Simulation summary

When AlNb (space group P4/mmm) is calculated with WC, the density of states within about 0.2 eV of the Fermi level is 0.565 states/eV per atom and the mean Fermi velocity is 5.065 10⁵ m/s. We ran CHGNet 0.3.0 (machine-learned potential) on WN (space group P63mc) and found that its elastic constant C44 is 21.54 GPa, its Poisson's ratio (Hill average) is 0.431, its longitudinal speed of sound in a polycrystal is 4.761 km/s, its transverse speed of sound in a polycrystal is 1.656 km/s and its elastic Debye temperature is 245.5 K. When orthorhombic BaI2 is calculated with MACE-MPA-0+D3(BJ) (machine-learned potential), the volume is 42 Å³/atom. Measurements on it find a volume of 42.18 Å³/atom (diffraction). We ran PBEsol on WMoO6 (space group Pmm2) (-4.5% biaxial strain in the (001) plane) and found that its volume is 14 Å³/atom. When nisbite (NiSb2) (+2.4% biaxial strain in the (001) plane) is calculated with SCAN, the computed band gap is 0.0 eV. When ferrite (Fe) is calculated with PBEsol, the elastic constant C11 is 323.5 GPa, the elastic constant C12 is 177.2 GPa and the elastic constant C44 is 127.3 GPa. As measured, it has a C11 of 233.1 GPa (single crystal, 298 K, adiabatic), a C12 of 136 GPa (bcc, single crystal, 298 K) and a C44 of 116 GPa (bcc, 250 K). When TiO2 (space group P42/nmc) (on the lattice of HfO2) is calculated with PBEsol, the mean distance to the nearest neighbour is 1.946 Å and the mean distance from the Ti site to its 4 nearest neighbours is 1.946 Å. When BaSrHf2Ag4Bi4 (space group R3m) is calculated with PBEsol (remark: doubtful), the density of states within about 0.4 eV of the Fermi level is 0.546 states/eV per atom. When WGeSi2O8 (space group C2/m) is calculated with PBEsol, the shortest distance from W to its first shell of neighbours is 1.964 Å and the longest distance from W to its first shell of neighbours is 1.975 Å. We ran PBE+D3(BJ) on MgZnO2 (space group P-4m2) (at 4 GPa) and found that its computed smallest direct gap is 2.074 eV. In experiments on MgZnO2 (alloy, P63mc), the band gap is 4.5 eV (film). When 4H-Ge (space group P63/mmc) is calculated with SCAN, the volume is 23 Å³/atom. As measured, Ge (Fd-3m) has a volume of 22.64 Å³/atom (298 K, diffraction). We ran PBEsol on CsPbI3 (space group Pm-3m) and found that its volume is 49 Å³/atom. In experiments on CsPbI3 (Pnma), the volume is 44.39 Å³/atom (293 K, diffraction). We ran PBE on LaLuAl2O6 (space group R32) and found that its hole mass (harmonic mean over directions) is 0.943 m_e. When Sc2Al3B3N8 (space group Pm) (at 8 GPa) is calculated with r2SCAN, the volume is 9 Å³/atom. We ran LDA on Rb2PdC2 (space group P-3m1) (on the lattice of K2PdC2) and found that its shear modulus (Hill average) is 17.82 GPa, its Young's modulus (Hill average) is 48.48 GPa, its elastic constant C11 is 58.17 GPa, its elastic constant C12 is 43.93 GPa and its elastic constant C13 is 21.85 GPa. When InSn2N (space group P63/mmc) is calculated with WC, the formation energy is 0.1 eV/atom. We ran PBEsol on Cu6Hg3As4S12 (space group R3) (+3% uniaxial strain along [0001], other dimensions held) and found that its computed smallest direct gap is 0.241 eV. We ran optB88-vdW on PdHgPb4 (space group I422) (+1% uniaxial strain along [001]) and found that its computed band gap is 0.0 eV. We ran HSEsol on a sheet of SiSe2 and found that its ionization energy is 6.2 eV. We ran r2SCAN on Zr3TiO8 (space group Amm2) (at 4 GPa) (remark: doubtful) and found that its hole mass (harmonic mean over directions) is 1.697 m_e. When PdO2 (space group P42/mnm) is calculated with PW91, the volume is 11 Å³/atom. We ran PBE on Cs2AuCl4 (space group I4/mmm) and found that its volume is 34 Å³/atom. We ran PBE on AlNbO4 (space group P-4m2) and found that its formation energy is -2.6 eV/atom. When anti-NiAs-type NbN (started as NiAs type) is calculated with PBEsol, the density of states within about 0.2 eV of the Fermi level is 0.306 states/eV per atom, the mean Fermi velocity is 4.533 10⁵ m/s, the shear modulus (Hill average) is 195.1 GPa, the Young's modulus (Hill average) is 489.2 GPa, the elastic constant C11 is 497.5 GPa and the elastic constant C12 is 271.8 GPa. In the lab, NbN (hexagonal epsilon-NbN, P63/mmc) shows a shear modulus of 200.5 GPa (ceramic, 300 K, ultrasonic interferometry). In the lab, NbN (hexagonal) shows a Young's modulus of 480 GPa. We ran PBE on HfTiGeSi3 (space group C2) (+2.4% biaxial strain in the (001) plane, other dimensions held) and found that its mean distance to the nearest neighbour is 2.640 Å, its shortest distance from Ge to its first shell of neighbours is 2.632 Å and its longest distance from Ge to its first shell of neighbours is 3.368 Å. We ran WC on fcc Ir (space group Fm-3m) and found that its volume is 14 Å³/atom. Experimentally, Ir (Fm-3m) has a volume of 14.15 Å³/atom (diffraction). When TiTa4Ni3 (space group I4/mcm) is calculated with PBE, the lattice constant a is 10.01 Å and the lattice constant c is 4.847 Å. When WSn2ReS8 (space group P3m1) is calculated with PBE+D3(BJ), the lattice constant a is 3.388 Å, the lattice constant c is 23.66 Å, the density is 6.099 g/cm³ and the mean distance to the nearest neighbour is 2.497 Å. We ran r2SCAN on Pb2TiSnO6 (space group I4mm) (-0.8% biaxial strain in the (001) plane) and found that its strain normal to the (001) plane is 0.924 %. We ran PBE on BaSr2Ti3O9 (space group P-3m1) and found that its volume is 12 Å³/atom. When HfZr3O8 (space group P-4m2) (+3.6% uniaxial strain along [001]) is calculated with PBE, the mean electron effective mass is 0.99 m_e. When Y6ScInN8 (space group C2/m) (-1.2% uniaxial strain along [001]) is calculated with PET-MAD-S 1.6 (machine-learned potential), the volume is 14 Å³/atom.